Simulation summary

Task: estimate the WC result for orthorhombic In3BAs2Sb2 [Pmm2].
Answer: density of states within about 0.2 eV of the Fermi level 0.141 states/eV per atom

Q: What does DFT (PBEsol) give for rhombohedral CdSiBr6 [R-3]?
A: The electron effective mass is 0.28 electron masses.

Q: What does BEEF-vdW give for tetragonal MgPbSe2 [P4/mmm]?
A: The shear modulus (Hill average) is 29.76 GPa, the Young's modulus (Hill average) is 74.09 GPa, the elastic constant C11 is 86.41 GPa, the elastic constant C12 is 41.76 GPa, the elastic constant C13 is 16.91 GPa and the elastic constant C33 is 111.3 GPa.

Q: What does DFT (PBEsol) give for NaVCoP2 [I-4m2]?
A: The density is 4.483 g/cm³, the mean distance to the nearest neighbour is 2.418 Å, the lattice constant a is 3.854 Å, the lattice constant c is 9.716 Å and the mean distance from the Na site to its 20 nearest neighbours is 3.184 Å.

Task: estimate the PET-OMAD-S (machine-learned potential) result for monoclinic AuSi4Sb2 [C2/m] ((001) biaxial strain, ε = -1%).
Answer: energy relative to the unstrained cell 1.889 meV/atom and mean in-plane stress, positive in tension -1.402 GPa

Task: estimate the r2SCAN+D3(BJ)-ATM result for Ti2S3 [R-3] (-1.5% uniaxial strain along [11-20]).
Answer: volume 17.3 Å³ per atom

Task: estimate the DFT (r2SCAN) result for orthorhombic Fe5Pd6Ge [Immm].
Answer: magnetic moment 1.44 μB per atom

Q: What does DFT (r2SCAN) give for cubic In3GaO [Pm-3m]?
A: The lowest optical phonon at the zone centre (negative if imaginary) is -130.3 cm⁻¹.

Task: estimate the DFT (PBEsol) result for orthorhombic VW2Si6 [Immm] (at a pressure of 12 GPa).
Answer: volume 12.5 Å³ per atom

Q: What does BEEF-vdW give for rhombohedral Pd3NiSn2Sb6 [R-3]?
A: The density of states within about 0.4 eV of the Fermi level is 0.465 states/eV per atom.

Task: estimate the DFT (r2SCAN) result for tetragonal Cu2CdTiTe4 [I-42m].
Answer: formation energy -0.40 eV per atom

Q: What does r2SCAN+rVV10 give for orthorhombic Al3In4N4P3 [Imm2]?
A: The calculated band gap is 0.00 eV.

Task: estimate the HSE06+D3(BJ) result for rhombohedral VS2H [R3m].
Answer: electron effective mass 0.76 electron masses

Q: What does N12 give for orthorhombic InSb (indium(III) antimonide) [Pmna]?
A: The volume is 26.9 Å³ per atom.
When InSb (F-43m) is measured, the volume is 33.98 Å³/atom (diffraction).

Task: estimate the DFT (LDA) result for monoclinic Hf2NbSnS8 [P2/m] (-1% [001] uniaxial strain).
Answer: density of states within about 0.4 eV of the Fermi level 0.275 states/eV per atom

Task: estimate the DFT (LDA) result for a sheet of GeSb2Te4 (+2% uniaxial strain along a shortest lattice vector) (remark: doubtful).
Answer: electron affinity 5.07 eV

Task: estimate the DFT (PBEsol) result for tetragonal FePt4Ni4 [I4/mmm].
Answer: density of states within about 0.2 eV of the Fermi level 0.928 states/eV per atom, spin polarisation near the Fermi level -30.23 % and largest spin moment on one atom 3.008 μB

Task: estimate the MACE-MPA-0 (machine-learned potential) result for rhombohedral CuAlO2 (copper(I) aluminate) [R3m].
Answer: formation energy -1.79 eV per atom

Q: What does DFT (PBEsol) give for orthorhombic Ru3Ni5 [Cmmm]?
A: The density of states within about 0.2 eV of the Fermi level is 1.584 states/eV per atom.

Task: estimate the DFT (r2SCAN) result for Ta5C6 [Cmmm] (remark: doubtful: the cells may differ in a second way, such as a distortion that only some of them made, so their differences needn't come from the stated change).
Answer: density of states within about 0.4 eV of the Fermi level 0.167 states/eV per atom

Q: What does LDA (VWN) give for orthorhombic CoPt2Cu3 [Pmmm] ((001) biaxial strain, ε = +1.5%)?
A: The density of states within about 0.2 eV of the Fermi level is 0.756 states/eV per atom, the spin polarisation near the Fermi level is -47.14 % and the largest spin moment on one atom is 1.831 μB.

Q: What does hybrid DFT (HSE06) give for tetragonal CaSnN2 [P4/nmm]?
A: The calculated smallest direct gap is 2.276 eV and the median energy of the optical transitions is 7.280 eV.
Experiment gives CaSnN2 (R-3m) a band gap of 2.3 eV (UV-vis diffuse reflectance).

Q: What does rev-vdW-DF2 give for monoclinic MnPdSeS3 [Cm] (with the lattice vectors of MnNiSeS3)?
A: The magnetic moment is 0.41 μB per atom.

Task: estimate the DFT (r2SCAN) result for monoclinic Pd3Si4 [C2/m].
Answer: formation energy -0.28 eV per atom